According to GW (G0W0 from PBE), anatase TiO$_2$ (I4$_1$/amd, No. 141) (optimized from the anatase prototype) has a calculated band gap of 3.6 eV. As measured, it has a band gap of 3.14 eV (anatase, powder, single-beam photoacoustic spectroscopy).
According to GW (G0W0 from PBE), layered hexagonal AlN (P6$_3$/mmc, No. 194) (under 10 GPa) has a calculated direct gap E$_g$,dir of 5.108 eV. Experimentally, AlN (F-43m) has a smallest direct gap of 5.93 eV (film, spectroscopic ellipsometry).
According to MACE-MPA-0 (machine-learned potential), trigonal Zr$_2$HfCN$_2$ (P3m1, No. 156) (under 2 GPa) has a volume of 12 Å³/atom.
According to HSE06, α-VNaO$_3$ (C2/c, No. 15) (biaxially strained by -0.5% in the (100) plane) has a calculated band gap of 4.8 eV. When unstrained VNaO3 (C2/c) is measured, the band gap is 3.1 eV (powder, 295 K, diffuse reflectance).
At the PBE level, a two-dimensional structure of CoNiSeTe shows a calculated band gap of 0.0 eV.
According to PBEsol, a two-dimensional structure of iron sulfide FeS (uniaxial strain ε$_{yy}$ = -0.75%, y in-plane and ⊥ shortest lattice vector) has a calculated band gap of 0.0 eV.
At the rev-vdW-DF2 level, rhombohedral molybdenum tin sulfide MoSn$_3$S$_8$ (R-3m, No. 166) (biaxially strained by -2.4% in the (11-20) plane) (remark: doubtful: differences from other cells or methods may come from unequal k-meshes, smearings or other settings) shows a density of states N(E) averaged over approximately E$_F$ ± 0.4 eV of 0.432 states/eV per atom, a spin polarisation near the Fermi level of 21.81 % and a largest local magnetic moment (spin contribution) of 0.879 Bohr magnetons.
According to GW (G0W0 from PBE), rhombohedral ordered Mg$_{0.5}$Zn$_{0.5}$O (R-3m, No. 166) (biaxially strained by -1.5% in the (0001) plane) has a calculated direct gap E$_g$,dir of 5.433 eV. Measurements on Mg0.5Zn0.5O (alloy, P63mc) find a band gap of 4.5 eV (film).
According to PBEsol, orthorhombic NbTaAsP (Imm2, No. 44) (+3% [100] uniaxial strain, lateral dimensions fixed) has an average nearest-neighbor distance ⟨d$_{NN}$⟩ of 2.568 Å, a minimum distance from P to its nearest neighbors of 2.540 Å and a maximum distance from P to its first-shell neighbors of 2.579 Å.
At the PBE level, orthorhombic ZrVW intermetallic (Imma, No. 74) shows an a-axis length of 5.310 Å, a unit-cell parameter b of 5.325 Å, a cell length c of 7.479 Å, a mass per unit volume of 10.24 g cm⁻³, an average nearest-neighbor distance ⟨d$_{NN}$⟩ of 2.802 Å and a minimum distance from Zr to its nearest neighbors of 3.104 Å.
At the PBE level, La3GdPt4Bi4 (P-43m) (+0.75% uniaxial strain along [001]) shows a total magnetic moment per atom of 0.6 μB/atom.
According to HSE06@PBE, monoclinic strontium aluminum zirconium oxide SrAl$_6$ZrO$_{12}$ (C2, No. 5) (biaxially strained by -1% in the (100) plane) has a calculated direct gap E$_g$,dir of 5.565 eV.
At the r2SCAN level, tetragonal calcium strontium hafnium oxide CaSrHf$_2$O$_6$ (P4/mmm, No. 123) (remark: doubtful: it includes the strain energy of another functional's geometry) shows a ΔE$_f$ of -3.7 eV per atom.
At the PBE level, GdPtHgMg (F-43m) (at 1.5 GPa) shows a calculated band gap of 0.0 eV.
According to PBEsol, monoclinic NaHS (P2$_1$/m, No. 11) has an a-axis length of 3.796 Å, a unit-cell parameter b of 4.501 Å, a cell length c of 5.853 Å, a mass per unit volume of 1.887 g cm⁻³, an average nearest-neighbor distance ⟨d$_{NN}$⟩ of 1.771 Å and a conventional-cell β of 99.40 °. When it is measured, a = 3.916, b = 4.454, c = 5.938 Å (4 K, neutron powder diffraction, on the paper's own axes). When NaHS (rhombohedral, R-3m) is measured, the density is 1.79 g/cm³.
At the PET-OMat-S (machine-learned potential) level, tetragonal zirconium silver copper silicide Zr$_2$AgCuSi$_4$ (P-4m2, No. 115) shows a ΔE$_f$ of -0.4 eV per atom.